[DFT-r2SCAN] KNaCdSnS4 (C2): a-axis length = 9.908 angstrom, b lattice parameter = 8.698 angstrom, c lattice constant = 7.008 angstrom, calculated density = 3.276 g/cm3, avg. NN distance rNN = 2.567 angstrom, average distance d_avg from Sn to the 4 nearest atoms = 2.397 angstrom
[DFT-HSE06] Ba3V2O8 (R-3m), H substituting for O (5-fold site), 1 in 16: a-axis length = 5.784 angstrom, c lattice constant = 21.26 angstrom, average distance from the dopant site to its nearest neighbor = 1.714 angstrom, relative change in volume per atom = 0.165 %
[DFT-r2SCAN] MgNiAu6 (P4/mmm): a-axis length = 5.773 angstrom, c lattice constant = 3.963 angstrom
[r2SCAN+rVV10] Sn2Ge3Te5 (R3m): a-axis length = 4.283 angstrom, c lattice constant = 54.90 angstrom
[DFT-HSE06] clinopyroxene magnesium metagermanate, gold dopant on a magnesium site (Au_{Mg}) (site 2 of 2), 12.5% Au substitution: a-axis length = 9.779 angstrom, b lattice parameter = 9.094 angstrom, c lattice constant = 5.220 angstrom, mean distance between the dopant and its 6 nearest neighbours = 2.301 angstrom, relative change in volume per atom = 3.527 %
[DFT-r2SCAN] WPd2Ag (P4/mmm): a-axis length = 2.795 angstrom, c lattice constant = 7.951 angstrom
[DFT-r2SCAN] RbSO4F (P-1), P substituting for S, 16.7% P: a-axis length = 5.528 angstrom, b lattice parameter = 5.569 angstrom, c lattice constant = 7.540 angstrom, mean distance between the dopant and its 3 nearest neighbours = 1.507 angstrom, relative change in volume per atom = 0.684 %
[DFT-r2SCAN] CaAg2GeS4 (I222): a-axis length = 6.845 angstrom, b lattice parameter = 7.150 angstrom, c lattice constant = 7.156 angstrom, calculated density = 4.331 g/cm3, avg. NN distance rNN = 2.377 angstrom, shortest nearest-neighbor distance = 2.221 angstrom
[DFT-r2SCAN] Ti4CrC2N3 (R3m): a-axis length = 3.018 angstrom, c lattice constant = 36.60 angstrom
[DFT-r2SCAN] CoSb2O3Br2, sheet (remark: not the ground state): a-axis length = 5.206 angstrom, b lattice parameter = 8.219 angstrom, thickness d from the bottommost to the topmost atom = 5.960 angstrom
[DFT-r2SCAN] AgAl3As2Te2 (P-4m2): a-axis length = 4.140 angstrom, c lattice constant = 12.41 angstrom
[r2SCAN+D3(BJ)] Hf2SnSe4Te2 (P3m1), lanthanum dopant on a hafnium site (La_{Hf}) (next to 6 Se), 1 out of 8: a-axis length = 3.905 angstrom, c lattice constant = 19.00 angstrom, mean distance between the dopant and its 6 nearest neighbours = 2.908 angstrom, relative change in volume per atom = 0.980 %
[DFT-r2SCAN] ZrTiAs2Te2 (Imm2): a-axis length = 3.669 angstrom, b lattice parameter = 5.350 angstrom, c lattice constant = 13.27 angstrom
[DFT-r2SCAN] LiSbS (P21/m): a-axis length = 4.492 angstrom, b lattice parameter = 4.398 angstrom, c lattice constant = 7.138 angstrom, calculated density = 3.787 g/cm3, avg. NN distance rNN = 2.444 angstrom, cell angle beta (conventional cell) = 91.04 degrees
[DFT-r2SCAN] VRuGa (I4mm), manganese dopant on a vanadium site (Mn_{V}), 1 out of 9: a-axis length = 3.021 angstrom, c lattice constant = 8.889 angstrom, mean distance between the dopant and its 14 nearest neighbours = 2.775 angstrom, relative change in volume per atom = 0.135 %
[DFT-r2SCAN] ZrPtGe (Pnma): a-axis length = 6.696 angstrom, b lattice parameter = 3.987 angstrom, c lattice constant = 7.699 angstrom, calculated density = 11.60 g/cm3, avg. NN distance rNN = 2.617 angstrom, shortest nearest-neighbor distance = 2.534 angstrom; vs expt.: a = 6.658, b = 3.975, c = 7.665 Å (295 K, diffraction, on the paper's own axes)
[DFT-r2SCAN] In7AsSb6 (Cm), lead dopant on an indium site (Pb_{In}) (site 7 of 7), 1 out of 21: a-axis length = 7.986 angstrom, b lattice parameter = 4.609 angstrom, c lattice constant = 26.46 angstrom, mean distance between the dopant and its 4 nearest neighbours = 2.915 angstrom, relative change in volume per atom = 1.010 %
[DFT-HSE06] VGeO4 (I41md): a-axis length = 6.225 angstrom, c lattice constant = 5.875 angstrom, calculated density = 5.473 g/cm3, avg. NN distance rNN = 1.877 angstrom, shortest nearest-neighbor distance = 1.873 angstrom
[DFT-r2SCAN] TaNbW6 (Cmmm): a-axis length = 6.392 angstrom, b lattice parameter = 9.033 angstrom, c lattice constant = 4.522 angstrom
[DFT-r2SCAN] Si2C (I41/amd), N substituting for C, 1 in 10: a-axis length = 3.331 angstrom, c lattice constant = 14.17 angstrom, mean distance between the dopant and its 4 nearest neighbours = 1.952 angstrom, relative change in volume per atom = 0.018 %
[DFT-HSE06] La2BiO5 (C2), sulfur dopant on an oxygen site (S_{O}) (site 2 of 5), 1 out of 20: a-axis length = 5.748 angstrom, b lattice parameter = 17.13 angstrom, c lattice constant = 5.672 angstrom, mean distance between the dopant and its 4 nearest neighbours = 2.703 angstrom, relative change in volume per atom = 3.456 %
[DFT-r2SCAN] In4AlAs4Sb (I-4m2): a-axis length = 4.321 angstrom, c lattice constant = 30.52 angstrom
[rev-vdW-DF2] Ga2TeSe (P63mc), antimony dopant on a tellurium site (Sb_{Te}), biaxial ε∥ = +0.8% on (0001), 12.5% Sb: a-axis length = 3.987 angstrom, c lattice constant = 16.26 angstrom, mean distance between the dopant and its 3 nearest neighbours = 2.637 angstrom, relative change in volume per atom = -0.768 %
[DFT-HSE06] K2NaInI4 (P2/m), Br substituting for I (next to 1 In, 3 K and 2 Na), 4.17% Br: a-axis length = 8.494 angstrom, b lattice parameter = 4.920 angstrom, c lattice constant = 8.569 angstrom, mean distance between the dopant and its 6 nearest neighbours = 3.353 angstrom, relative change in volume per atom = -0.645 %